* Ga2AlN2P in Imm2, +1% (010) biaxial strain: mBJ onset of strong absorption (10 per μm) 3.792 eV, reflectance at 589 nm 19.33 %, refractive index at 589 nm 2.569, extinction coefficient at 589 nm 0.014, refractive index at 193 nm 2.665, extinction coefficient at 193 nm 1.675
* PbSn4Te5 in C2/m: r2SCAN (remark: doubtful: the gap is so narrow that the bands may be inverted) hole mass (harmonic mean over directions) 0.042 m_e
* Al5InP2As4 in P3m1, under uniaxial strain of +2% in the [1-100] direction: DD-r2SCANH calculated smallest direct gap 2.130 eV
* montroydite (HgO) in Pnma, +1.5% uniaxial strain along [100]: rev-vdW-DF2 (remark: doubtful) hole mass (harmonic mean over directions) 1.262 m_e
* Au3Li7 in C2/m, fixed Au3Ag7 cell: PBEsol elastic Debye temperature 185.6 K
* ordered Ba0.5Sr0.5Ta0.5Nb0.5O3 in F-43m: SCAN+rVV10 density of states within about 0.2 eV of the Fermi level 0.257 states/eV per atom
* K2CdSnI6 in R3, +2% biaxial strain in (0001), no Poisson relaxation: MGGAC mean electron mass 0.39 m_e
* C6H15Cl3CuN2O in Pna21, at 1 GPa: CHGNet 0.3.0+D3(BJ) (machine-learned potential) volume 8.7 Å³/atom; vs observed: C6H15Cl3CuN2O (Pna21) at ambient pressure: volume = 9.76 Å³/atom (93 K, diffraction)